Simulation summary

DFT (PBEsol) run on Al3GaW3Ge2 in C2, indium dopant on an aluminum site (next to 3 Ga, 2 Ge and 5 W), on 1 of 9 sublattice sites finished: density of electronic states g(E) within roughly 0.4 eV on either side of the Fermi level = 0.350 states/eV per atom
DFT (PBEsol) run on AlGaCu2Sc4 in R-3m, zinc dopant on an aluminum site, on 1 of 4 sublattice sites finished: density of electronic states g(E) within roughly 0.4 eV on either side of the Fermi level = 0.794 states/eV per atom
hybrid DFT (HSE06) run on CaLaCuGa, (110) film, about 10 Å thick, with Mg for the outermost Ca finished: computed energy band gap = 0.0 eV
TM run on IrTaSi in Pnma, zirconium dopant on a tantalum site, on 1 of 8 sublattice sites (remark: doubtful: it includes the strain energy of another functional's geometry) finished: ΔE_sub = -0.9 eV
HSEsol run on SnHgYb in P6_3mc, (11-20) face, 9.6 Å slab finished: computed energy band gap = 0.0 eV
r²SCAN-L run on InHfSe2 in R3m finished: density of electronic states g(E) within roughly 0.2 eV on either side of the Fermi level = 0.421 states/eV per atom, average electron speed at the Fermi level = 4.927 10⁵ m/s
DFT (r2SCAN) run on Ir5Mo in Amm2 finished: lattice parameter a = 4.388 Å, lattice parameter b = 8.270 Å, c = 4.774 Å, volumetric mass density = 20.26 g/cm³, mean NN distance = 2.707 Å, mean separation ⟨d⟩ between molybdenum and its 12 closest neighbors = 2.739 Å
DFT (PBEsol) run on BiBa7Sb2O2 in I4/mmm, neutral hydrogen in an interstitial position, 24-atom host supercell, chemical potentials taken from the elemental phases finished: E_form = -0.4 eV
DFT-LDA run on MgZnGa in C2/m, (100) surface, 11.3 Å film finished: density of electronic states g(E) within roughly 0.2 eV on either side of the Fermi level = 0.330 states/eV per atom
DFT (r2SCAN) run on Ga4V2Ca in I4/mmm, (1 0 1) face, 8.1 Å slab finished: mean NN distance = 2.550 Å, slab thickness d between the centres of the outermost atoms = 6.577 Å, shortest interatomic distance = 2.153 Å
r²SCAN+D3(BJ) run on Sn2Se3 in R-3m, sheet, 3 layers finished: density of electronic states g(E) within roughly 0.2 eV on either side of the Fermi level = 0.352 states/eV per atom
DFT (PBEsol) run on La8Ge3Se5 in R-3m finished: density of electronic states g(E) within roughly 0.4 eV on either side of the Fermi level = 0.353 states/eV per atom
hybrid DFT (HSE06) run on GaZr2N in R3m, (11-20) face, 9.7 Å slab finished: workfunction = 3.0 eV
DFT (r2SCAN) run on cubic BaSi2, (0 0 1) face, 5.0 Å slab finished: surface energy γ = 0.7 J/m²
DFT (r2SCAN) run on SrB6 in Pm-3m, (1 1 0) face, 5.9 Å slab finished: mean NN distance = 1.855 Å, slab thickness d between the centres of the outermost atoms = 4.629 Å, shortest interatomic distance = 1.625 Å
PET-MAD-S 1.6 (machine-learned potential) run on Cu4Al4S4TeSe3 in Pm finished: cell volume per atom = 21 A^3/atom
DFT (PBEsol) run on TbAgCu4 in F-43m finished: lattice parameter a = 7.025 Å; vs experiment: a = 7.148 Å (AuBe5 type, powder, X-ray diffraction)
DFT (r2SCAN) run on Ba5Nb4O15 in P-3m1, Re substituting for Nb (6-fold site), 1 in 4 finished: lattice parameter a = 5.789 Å, c = 11.79 Å, mean distance between the dopant and its 6 nearest neighbours = 1.978 Å, relative variation of the volume per atom = -1.028 %
DFT (PBEsol) run on Ca3PClIBr in Pmmm finished: bulk modulus = 39 GPa
DFT (PBEsol) run on Mn2NiPtS4O16 in C2/m (remark: doubtful: the cell and its end members may not have kept one structure) finished: alloy formation enthalpy from the P-3m1 parent compounds MnNiS2O8 and MnPtS2O8 = 4.532 meV atom⁻¹
DFT (PBEsol) run on Cu3AgZn2Si2Te8 in C2 finished: volumetric mass density = 5.839 g/cm³, mean NN distance = 2.558 Å, lattice parameter a = 8.468 Å, lattice parameter b = 11.93 Å, c = 8.483 Å, interaxial angle β in the conventional cell = 90.00 degrees
DFT (r2SCAN) run on SnGa6AgCa2 in C222, strontium dopant on a calcium site, on 1 of 6 sublattice sites finished: ΔE_sub = -0.3 eV
vdW-DF-cx run on Al2GaN3 in P31m finished: computed maximum bandgap in the neighbourhood of the Fermi energy = 3.483 eV, computed occupied-unoccupied gap = 3.483 eV; vs experiment: Al2GaN3 (alloy, P63mc): band gap = 4.87 eV (film, optical transmittance and reflectance)
hybrid DFT (HSE06) run on LaPdGe2Si in I4mm, (100) surface, 6.7 Å film finished: density of electronic states g(E) within roughly 0.2 eV on either side of the Fermi level = 0.475 states/eV per atom
PBEsol+DMFT run on FeLa in R-3m, zirconium dopant on a lanthanum site, on 1 of 14 sublattice sites finished: largest screened d-shell local moment in the paramagnetic phase = 0.926 μ_B, highest instantaneous on-site magnetic moment of the d electrons = 1.984 μ_B
DFT (PBEsol) run on Cu2ZnGeTe4 in I-4 finished: optical reflectance for 589 nm light = 35.82 %, 589 nm refractive index = 3.651, k at 589 nm = 1.060, 193 nm refractive index = 1.357, k at 193 nm = 2.256
hybrid DFT (HSE06) run on Cd4S3Se in P-4m2, neutral selenium vacancy, 32-atom host supercell, chemical potentials taken from the elemental phases (remark: doubtful: it includes the strain energy of another functional's geometry) finished: E_form = 3.0 eV
r²SCAN+D4 run on orthorhombic Ba2SiO4, gallium dopant on a silicon site, on 1 of 4 sublattice sites (remark: doubtful: it includes the strain energy of another functional's geometry) finished: ΔE_sub = 6.4 eV
DFT (r2SCAN) run on Cu2NiRh in I-4m2 finished: frequency of the lowest Γ-point optical mode (negative values denote imaginary frequencies) = 165.5 cm⁻¹
N12 run on Co3La3Sb in P6_3/m (remark: doubtful: it includes the strain energy of another functional's geometry) finished: enthalpy of formation = -0.4 eV/atom
DFT (r2SCAN) run on NiSbTe in P213, (110) surface, 8.9 Å film finished: density of electronic states g(E) within roughly 0.2 eV on either side of the Fermi level = 0.436 states/eV per atom
PET-OMAD-S (machine-learned potential) run on InAuHf in Cmcm finished: cell volume per atom = 21 A^3/atom